Calculated properties

r2SCAN shifted to the HSE06 gap run on Pb2ZrTiO6 (Cm, no. 8) finished: n (λ = 589 nm, E at 12° to a) = 2.37, n at 589 nm along the indicatrix axis 13° from the crystallographic c axis = 2.45, refractive index along the b axis at 589 nm = 2.49 [measured: PbZr0.5Ti0.5O3 (alloy, P4mm): refractive index = 2.54 (film, ellipsometry at 633 nm)]
r2SCAN+rVV10 run on PtTe2 (P6_3mc, no. 186) finished: nearest-neighbour bond length d(Pt–Te) = 2.69 Å
r2SCAN+U run on LaCeTi2O6 (Pmn2_1, no. 31) finished: Bader volume averaged over La sites = 17.6 Å^3, Bader volume averaged over Ce sites = 17.1 Å^3, Bader volume averaged over Ti sites = 7.8 Å^3, Bader volume averaged over O sites = 12.5 Å^3
r²SCAN run on Sr2Mg3H10 (C2/m, no. 12) finished: electron mass parallel to the b-axis = 0.45 m_0, effective electron mass at 6° to the c direction = 0.74 m_0, effective mass of conduction electrons along a direction inclined 6° to the reciprocal lattice vector a* = 1.9 m_0
r²SCAN run on Mg2Co5NiB2 (P4/mbm, no. 127) finished: ρλ along the worst axis = 43.8 ×10⁻¹⁶ Ω m², transport spin polarization Pt = 53 %
r²SCAN run on CoPtGe2 (Pmc2_1, no. 26) finished: formation energy = -0.30 eV atom⁻¹
r²SCAN run on Sr3Ir2As4 (C2/m, no. 12) finished: Bader volume averaged over Sr sites = 19.1 Å^3, Bader volume averaged over Ir sites = 23.2 Å^3, Bader volume averaged over As sites = 27.5 Å^3
r2SCAN+rVV10 run on CsK2TaTe4 (I-42m) finished: ⟨q_Bader⟩(Cs) = 0.75 e, ⟨q_Bader⟩(K) = 0.81 e, ⟨q_Bader⟩(Ta) = 1.48 e, ⟨q_Bader⟩(Te) = -0.96 e
r²SCAN run on Y4N2S3 (C2/c) finished: formation energy = -2.19 eV atom⁻¹
r²SCAN run on Nb2WRh (P4/mmm, no. 123) finished: mean atomic volume = 16.4 A^3/atom
r²SCAN run on ScAu2Si (Cmcm, no. 63) finished: density of states at the Fermi energy including spin-orbit interaction = 0.35 per eV per atom
r2SCAN+rVV10 run on Rb3YAc2S6 (C2/m, no. 12) finished: density-of-states mass of conduction electrons = 1.2 m_0, Nc at room temperature = 3.1e+19 cm^-3, energy distance from the lowest conduction band to the next = 0.38 eV, mh = 2.2 m_0, density-of-states mass md* for holes = 3.3 m_0, effective density of states for holes at room temperature = 1.5e+20 cm^-3
r2SCAN+U+rVV10 run on Fr2MnCl5 (I4mm, no. 107) finished: nearest-neighbour bond length d(Mn–Cl) = 2.30 Å, nearest-neighbour bond length d(Fr–Cl) = 3.62 Å
r²SCAN run on Pt7CuGe2 (I4/mmm) finished: number of electrons in occupied 4p states per Ge atom = 2.8, centre of gravity of the occupied Ge 4p states with respect to the Fermi energy = -5.12 eV
r2SCAN+SOC run on Pd3Pt5 (P4/mmm) finished: MAE/V = 1.14 MJ/m³, magnetocrystalline energy = 0.11 meV per magnetic atom, μ₀M_spin = 0.19 T
r²SCAN run on La4PtSn3 (Pmm2, no. 25) finished: plasma frequency = 2.35 eV, vF,rms = 3.17 ×10⁵ m/s, product of resistivity and mean free path = 30.8 ×10⁻¹⁶ Ω m², lowest plasma frequency ωp = 1.18 eV, Drude plasma energy (maximum over directions) = 3.07 eV, ρλ product along the best axis = 18.7 ×10⁻¹⁶ Ω m²
r²SCAN run on YNi2As2 (I4/mmm) finished: ε2 at 0.5 eV excluding the intraband (Drude) term = 35, ε2 at 0.75 eV excluding the intraband (Drude) term = 46, ε2 at 1 eV excluding the intraband (Drude) term = 35, ε2 at 1.25 eV excluding the intraband (Drude) term = 26, ε2 at 1.5 eV excluding the intraband (Drude) term = 18, ε2 at 2 eV excluding the intraband (Drude) term = 15
r²SCAN run on Sc2IrCuIn4 (Amm2, no. 38) finished: shear modulus μ = 38.4 GPa, elastic modulus (E) = 102 GPa, Poisson's ratio σ = 0.33, mass density = 8.37 g/cc, B = 100 GPa, elastic anisotropy (universal index) = 2.1
r²SCAN run on HfCd (P4/nmm, no. 129) finished: ε2 at 3 eV excluding the intraband (Drude) term = 20, ε2 at 5 eV excluding the intraband (Drude) term = 5.5
r2SCAN+U+rVV10 run on Mg3MnCl8 (R-3m, no. 166) finished: band gap pressure coefficient = -78.2 meV/GPa, calculated band gap volume deformation potential = 1.59 eV, calculated volume deformation potential of the minimum direct band gap = 1.59 eV, normalized volume derivative of the magnetic moment, (V/M)(dM/dV) = 0.01, B = 20.3 GPa
r²SCAN run on Ta5Nb6Pt (Immm, no. 71) finished: nearest-neighbour bond length d(Ta–Nb) = 2.81 Å, nearest-neighbour bond length d(Nb–Pt) = 2.83 Å
r²SCAN run on GdGa (Cmcm, no. 63) finished: mean atomic volume = 24.4 A^3/atom
r²SCAN run on K5Li2PrF10 (Pnma, no. 62) finished: E(VB) − E(VB−1) = 0.00 eV
r2SCAN+rVV10 run on SrPd4Bi12 (Im-3, no. 204) finished: CIELAB lightness L* = 83, redness (a*) = 2, b* value = 3, C* value in CIELAB color space = 4
r²SCAN run on ScMnPd6 (P4/mmm, no. 123) finished: shear modulus μ = 53.9 GPa, elastic modulus (E) = 145 GPa, Poisson's ratio σ = 0.35, mass density = 10 g/cc, B = 159 GPa, elastic anisotropy (universal index) = 1.8
r2SCAN+rVV10 run on Rb3CuSe2 (R-3c, no. 167) finished: Bader volume averaged over Rb sites = 31.9 Å^3, Bader volume averaged over Cu sites = 27.4 Å^3, Bader volume averaged over Se sites = 47.3 Å^3
r²SCAN run on Ba2InHfO6 (Fm-3m, no. 225) finished: plasma frequency = 2.08 eV, vF,rms = 2.10 ×10⁵ m/s, product of resistivity and mean free path = 25.3 ×10⁻¹⁶ Ω m², transport spin polarization Pt = -100 %
r²SCAN run on PuRh3 (Pm-3m) finished: spectral reflectance R(λ) at 450 nm = 62 %, spectral reflectance R(λ) at 550 nm = 61 %, spectral reflectance R(λ) at 633 nm = 64 %, spectral reflectance R(λ) at 650 nm = 64 %
r2SCAN+U shifted to the HSE06 gap run on MgNi2O4 (Cm, no. 8) finished: n at 589 nm along the indicatrix axis 7° from the crystallographic c axis = 2.88, refractive index along the b axis at 589 nm = 3.02, refractive index at 589 nm nearly parallel to a* = 3.13
r²SCAN run on TaNbSi2Sb2 (P4mm, no. 99) finished: number of electrons in occupied 5d states per Ta atom = 4.4, centre of gravity of the occupied Ta 5d states with respect to the Fermi energy = -3.01 eV, number of electrons in occupied 4d states per Nb atom = 4.6, centre of gravity of the occupied Nb 4d states with respect to the Fermi energy = -2.87 eV, number of electrons in occupied 3p states per Si atom = 2.7, centre of gravity of the occupied Si 3p states with respect to the Fermi energy = -4.35 eV
r²SCAN run on La2Pd5Cu2 (P4/mmm, no. 123) finished: CIELAB lightness L* = 75, redness (a*) = 0.00, b* value = 0.00, C* value in CIELAB color space = 0.00
r²SCAN run on Pd2ZrO6 (P-31m, no. 162) finished: C11 = 354 GPa, C12 = 172 GPa, C13 = 175 GPa, C33 = 239 GPa, C44 = 132 GPa, C15 = -0.3 GPa